{"formula": "Ti4GaAlN2", "sg": "P-6m2", "case": "neutral Ti vacancy (site 2 of 2), 32-atom cell", "xc": "HSE06", "D(E) averaged from about 0.4 eV below to about 0.4 eV above EF [states/eV per atom]": 0.287}
{"formula": "Zr6PtIn", "sg": "Pm-3", "xc": "PBEsol", "D(E) averaged from about 0.4 eV below to about 0.4 eV above EF [states/eV per atom]": 1.029}
{"formula": "intermetallic Mg₅Pd", "sg": "P31m, #157", "case": "Pt substituting for Pd (Pt_Pd), 1 out of 12", "xc": "r2SCAN+rVV10", "D(E) averaged from about 0.4 eV below to about 0.4 eV above EF [states/eV per atom]": 0.364}
{"formula": "In₄Al₂N₅As", "sg": "Cm, #8", "case": "neutral antisite In on the Al sublattice (In_Al) (3-fold site), supercell size: 36 atoms", "xc": "optB88-vdW", "D(E) averaged from about 0.4 eV below to about 0.4 eV above EF [states/eV per atom]": 0.074}
{"formula": "intermetallic Pd₆Au₅Al", "sg": "Immm, #71", "xc": "BEEF-vdW", "D(E) averaged from about 0.4 eV below to about 0.4 eV above EF [states/eV per atom]": 0.375}
{"formula": "ZrRh₅Si (zirconium rhodium silicide)", "sg": "P4/mmm, #123", "case": "Ag substituting for Rh (Ag_Rh) (11-fold site), 1 out of 20", "xc": "r2SCAN+rVV10", "D(E) averaged from about 0.4 eV below to about 0.4 eV above EF [states/eV per atom]": 0.768}
{"formula": "theta-Al₂Cu", "sg": "I4/mcm, #140", "case": "Sb substituting for Al (Sb_Al), doped with 6.25% antimony", "xc": "TM", "D(E) averaged from about 0.4 eV below to about 0.4 eV above EF [states/eV per atom]": 0.304}
{"formula": "Ti3Al", "sg": "Pm-3n", "case": "Hg substituting for Al, 1 in 8", "xc": "HSE06", "D(E) averaged from about 0.4 eV below to about 0.4 eV above EF [states/eV per atom]": 0.906}
{"formula": "La2RhAu3Zn4", "sg": "P-4m2", "case": "neutral Au vacancy (5-fold site), 30-atom cell", "xc": "v2-sregTM", "D(E) averaged from about 0.4 eV below to about 0.4 eV above EF [states/eV per atom]": 0.623}
{"formula": "HfZr₃Se₆Te₂", "sg": "P3m1, #156", "case": "neutral native Se interstitial (Seᵢ), supercell size: 36 atoms", "xc": "r²SCAN", "D(E) averaged from about 0.4 eV below to about 0.4 eV above EF [states/eV per atom]": 0.220}
{"formula": "Ti₂Nb₃Ge₃ (titanium niobium germanide)", "sg": "P6₃/mcm, #193", "case": "vanadium substituting for Ti, 1 out of 8", "xc": "PBEsol", "remark": "doubtful: the cells may differ in a second way, such as a distortion that only some of them made, so their differences needn't come from the stated change", "D(E) averaged from about 0.4 eV below to about 0.4 eV above EF [states/eV per atom]": 0.869}
{"formula": "delta-MoN", "sg": "P6₃mc, #186", "case": "La substituting for Mo (La_Mo) (site 1 of 2), 1 out of 16", "xc": "WC", "D(E) averaged from about 0.4 eV below to about 0.4 eV above EF [states/eV per atom]": 0.440}
{"formula": "Y2Ir3PtSi4", "sg": "P-4m2", "case": "neutral Ir vacancy (4-fold site), 30-atom cell", "xc": "v2-sregTM", "D(E) averaged from about 0.4 eV below to about 0.4 eV above EF [states/eV per atom]": 0.466}
{"formula": "BaLaRu2Ge2", "sg": "P4mm", "case": "Ni substituting for Ru, 1 in 8", "xc": "HSE06", "D(E) averaged from about 0.4 eV below to about 0.4 eV above EF [states/eV per atom]": 0.524}
{"formula": "YAg2Si2", "sg": "I4/mmm", "case": "Ti substituting for Y, 1 in 5", "xc": "MS1", "D(E) averaged from about 0.4 eV below to about 0.4 eV above EF [states/eV per atom]": 0.248, "spin polarisation near the Fermi level [%]": 10.36, "largest on-site spin moment [μB]": 1.063}
{"formula": "ZrFe₆Ge₆ (zirconium iron germanide)", "sg": "P6/mmm, #191", "xc": "optPBE-vdW", "remark": "not the ground state", "D(E) averaged from about 0.4 eV below to about 0.4 eV above EF [states/eV per atom]": 0.998, "spin polarisation near the Fermi level [%]": -40.10, "largest on-site spin moment [μB]": 1.327, "lab value": "ordered moment 1.96 μB (for Fe, 2 K, powder neutron diffraction)"}
{"formula": "CrO₂ (chromium oxide)", "sg": "Pnma, #62", "case": "S substituting for O (S_O) (site 2 of 2), doped with 6.25% sulfur", "xc": "rMGGAC", "D(E) averaged from about 0.4 eV below to about 0.4 eV above EF [states/eV per atom]": 0.333, "spin polarisation near the Fermi level [%]": 99.74, "total spin magnetic moment of the cell [μB]": 16.01, "largest on-site spin moment [μB]": 2.406}
{"formula": "intermetallic Ba₂Al₃", "sg": "P1̄, #2", "xc": "r2SCAN-L", "D(E) averaged from about 0.4 eV below to about 0.4 eV above EF [states/eV per atom]": 0.591}
{"formula": "CsF₂ (cesium fluoride)", "sg": "I4/mmm, #139", "xc": "PBEsol", "D(E) averaged from about 0.4 eV below to about 0.4 eV above EF [states/eV per atom]": 0.486}
{"formula": "AuSnSb", "sg": "P3m1", "xc": "r2SCAN+SOC", "D(E) averaged from about 0.4 eV below to about 0.4 eV above EF [states/eV per atom]": 0.502}
{"formula": "RuS (ruthenium sulfide)", "case": "neutral Ru-site vacancy (V_Ru) in a sheet, supercell size: 36 atoms", "xc": "WC", "D(E) averaged from about 0.4 eV below to about 0.4 eV above EF [states/eV per atom]": 0.333}
{"formula": "intermetallic Ca₂TiIr₃", "sg": "P6₃/mmc, #194", "xc": "HSE06", "D(E) averaged from about 0.4 eV below to about 0.4 eV above EF [states/eV per atom]": 0.504}
{"formula": "intermetallic WRh₇", "sg": "Fm3̄m, #225", "case": "neutral Rh-site vacancy (V_Rh) (next to 12 Rh), supercell size: 32 atoms", "xc": "PBEsol", "D(E) averaged from about 0.4 eV below to about 0.4 eV above EF [states/eV per atom]": 1.069}
{"formula": "A15 V3Ge", "sg": "Pm-3n", "case": "Sn substituting for V, 1 in 24", "xc": "r2SCAN+rVV10", "D(E) averaged from about 0.4 eV below to about 0.4 eV above EF [states/eV per atom]": 0.887}
{"formula": "WSn3S4Se4", "sg": "R3m", "xc": "PBEsol", "D(E) averaged from about 0.4 eV below to about 0.4 eV above EF [states/eV per atom]": 0.434}
{"formula": "Sc3Cu2Zn", "sg": "P4/mmm", "xc": "PBEsol", "D(E) averaged from about 0.4 eV below to about 0.4 eV above EF [states/eV per atom]": 0.853}
{"formula": "LaYSbO₂", "sg": "I4mm, #107", "xc": "LDA", "D(E) averaged from about 0.4 eV below to about 0.4 eV above EF [states/eV per atom]": 0.165}
{"formula": "intermetallic Ca₄Cu₃Al", "sg": "Pmm2, #25", "xc": "optB88-vdW", "D(E) averaged from about 0.4 eV below to about 0.4 eV above EF [states/eV per atom]": 0.670}
{"formula": "intermetallic Pt₂Ni₃CuAl₆", "sg": "Cm, #8", "case": "Au substituting for Pt (Au_Pt) (next to 8 Al, 1 Cu, 4 Ni and 1 Pt), 1 out of 6", "xc": "HSEsol", "D(E) averaged from about 0.4 eV below to about 0.4 eV above EF [states/eV per atom]": 0.207}
{"formula": "Ta₄AlSi (tantalum aluminum silicide)", "sg": "I422, #97", "xc": "BEEF-vdW", "D(E) averaged from about 0.4 eV below to about 0.4 eV above EF [states/eV per atom]": 0.610}
{"formula": "Ba2Au3Cu", "sg": "Fmmm", "case": "neutral H interstitial, 36-atom cell", "xc": "r²SCAN", "D(E) averaged from about 0.4 eV below to about 0.4 eV above EF [states/eV per atom]": 0.360}
{"formula": "BaTaSe₃ (barium tantalum selenide)", "sg": "P6₃/mmc, #194", "case": "Sr substituting for Ba (Sr_Ba), 1 out of 6", "xc": "LDA", "D(E) averaged from about 0.4 eV below to about 0.4 eV above EF [states/eV per atom]": 0.428}